Simulation summary

Compound  Symmetry  System  observed  Method  Remark  Result
FeCuBr4  P-42c, tetragonal  -  -  r2SCAN+U+rVV10  -  density 4.38 g/cc
B2 CuSc  -  compare: mixture  volume 17.26 Å³/atom (diffraction)  RPBE  -  V_RPBE 17.91 Å3/atom; RPBE enthalpy of formation ΔHf at 0 K -0.279 eV atom⁻¹
CdDy3C  Pm-3m, cubic  -  -  r2SCAN+rVV10  4f moments left out  maximum magnetic moment on an individual atom 0.20 Bohr magnetons; saturation magnetic polarisation Js 0.10 T; magnitude of the spin polarization at the Fermi level 75 %; FM stabilisation energy against the most favourable competing order 54 meV per magnetic atom
U2GeN2  I4/mmm  -  -  GGA-PBE  -  maximum magnetic moment on an individual atom 0.86 Bohr magnetons; saturation magnetic polarisation Js 0.28 T; magnitude of the spin polarization at the Fermi level 91 %; FM stabilisation energy against the most favourable competing order 28 meV per magnetic atom
CrB-type ScSi  Cmcm  -  density 3.363 g/cm³ (X-ray)  r2SCAN meta-GGA  -  density 3.35 g/cc; ΔE vs. competing phases -78 meV/atom; E_coh per atom 5.22 eV atom⁻¹; DOS at the Fermi level 0.49 per eV per atom
rubidium germanium bromide  R3m, rhombohedral  -  -  r2SCAN+rVV10  -  ΔHf -1.2 eV atom⁻¹
TlCo2AlO6  C2/m  -  -  r2SCAN+rVV10  -  density 6.72 g/cc; ΔE vs. competing phases 56 meV/atom; E_coh per atom 5.01 eV atom⁻¹
Ba2LaBiO6  Fm-3m  -  Ba2LaBiO6 (C2/m): band gap 1.6 eV (optical absorption)  HSE06 hybrid DFT  -  calculated bandgap 4.0 eV
Ti2NaO4  P1, triclinic  -  -  r2SCAN+U  -  density 3.45 g/cc; ΔE vs. competing phases 47 meV/atom
sulfur tetrabromide  P-43m, cubic  -  -  r2SCAN+D4  -  ΔHf 0.0 eV atom⁻¹
Sc2TiBe3Si3  P-62m  -  -  r2SCAN meta-GGA  -  magnetic moment 0.0 Bohr magnetons per atom
Cs4HgBi2  R-3m  -  -  the RPA on the volume (on PBEsol's orbitals)  -  RPA equilibrium volume 55.29 Å3/atom
La2MgMnNi8  P-4m2  -  -  r2SCAN meta-GGA  -  V/N 15 Å3/atom
GeSb2O6  P312, trigonal  -  -  PBEsol, harmonic  -  softest optical mode frequency at q = 0 in GGA-PBEsol (negative if unstable) 73 cm^-1; PBEsol wavenumber of the highest mode at q = 0 with no LO-TO correction 647 cm^-1; min ωph(q) over cell-doubling q (PBEsol, < 0 if imaginary) -41 cm^-1; PBEsol minimum phonon frequency ω_min (negative if imaginary, otherwise set to 0) -41 cm^-1; PBEsol highest phonon frequency ω_max 671 cm^-1
VAlNaO4  Cmc2_1, orthorhombic  -  -  r2SCAN+U  -  V/N 9 Å3/atom
Re2LaSi2  Imma, orthorhombic  -  -  r2SCAN meta-GGA  -  ΔHf -0.6 eV atom⁻¹
technetium tetrachloride  Pbca, orthorhombic  -  -  r2SCAN+rVV10  -  maximum magnetic moment on an individual atom 1.85 Bohr magnetons; saturation magnetic polarisation Js 0.00 T; FM stabilisation energy against the most favourable competing order -8 meV per magnetic atom
CoNiLi2O4  P2/m, monoclinic  -  -  r2SCAN meta-GGA  -  ΔHf -1.7 eV atom⁻¹
strontium sulfate  I4_1/amd, tetragonal  -  -  r2SCAN meta-GGA  -  magnetic moment 0.0 Bohr magnetons per atom
BiRbF4  I4_1/amd, tetragonal  -  BiRbF4 (Fm-3m): density 6.3 g/cm³  r2SCAN meta-GGA  -  density 5.92 g/cc; ΔE vs. competing phases 53 meV/atom; E_coh per atom 3.81 eV atom⁻¹
MgCs2I4  Fd-3m, cubic  -  -  HSE06 hybrid DFT  -  calculated bandgap 4.2 eV
Ti2BrCl3  Ima2, orthorhombic  -  -  r2SCAN+U+rVV10  -  ΔHf -1.8 eV atom⁻¹
ZrPtGa  P-62c  -  -  GGA-PBE  -  compression modulus 156 GPa
FeRbAs  P4/nmm, tetragonal  -  -  r2SCAN meta-GGA  -  magnetic moment 0.0 Bohr magnetons per atom
FeSiO2(OH)2  Pm  -  -  r2SCAN+U  -  magnetic moment 0.0 Bohr magnetons per atom
magnesium telluride  P4_2/mnm, tetragonal  -  MgTe (phase not stated): formation enthalpy -209.3 kJ/mol, or -1.085 eV/atom (298.15 K)  r2SCAN+rVV10  -  ΔHf -1.0 eV atom⁻¹
TaTiO4  C2/m, monoclinic  -  -  r2SCANh  -  ΔHf -3.1 eV atom⁻¹
LiYVO4  Pbcm  -  -  r2SCAN+U  -  density 4.54 g/cc; ΔE vs. competing phases 46 meV/atom
Co4KS4  I4/mmm, tetragonal  -  -  r2SCAN meta-GGA  -  ΔHf -0.5 eV atom⁻¹
Sn2Zr6Ge  P-62m, hexagonal  -  -  r2SCAN meta-GGA  -  ΔHf -0.7 eV atom⁻¹
ZnTmCsTe3  Cmcm, orthorhombic  -  -  r2SCAN+rVV10  -  ΔHf -1.3 eV atom⁻¹
CeSrN2  Pmm2, orthorhombic  -  -  r2SCAN meta-GGA  -  density 6.12 g/cc; ΔE vs. competing phases 68 meV/atom; E_coh per atom 5.17 eV atom⁻¹